[r²SCAN+rVV10] Li₄Sr₃Sb₄ (Immm): volume = 25.8 Å³/atom; vs observed: volume 26.35 Å³/atom (diffraction)
[self-consistent phonons (a learned potential corrected by r²SCAN, on DFT's structure as the potential relaxed it when warm)] Cs₂AcIO₆ (Fm3̄m), temperature: 300: lowest static frequency in the superlattice at 300 K by SCPH in a potential corrected to r2SCAN = 46 cm⁻¹, static frequency of the softest mode that doubles the cell at 300 K by SCPH in a potential corrected to r2SCAN = 68 cm⁻¹, static frequency of the lowest optical mode at Γ at 300 K by SCPH in a potential corrected to r2SCAN = 97 cm⁻¹, anharmonicity σ at 300 K by SCPH in a potential corrected to r2SCAN = 0.20, volume at 300 K by SCPH in a potential corrected to r2SCAN = 17.42 Å³ per atom, vibrational free energy at 300 K by SCPH in a potential corrected to r2SCAN = 14.4 meV per atom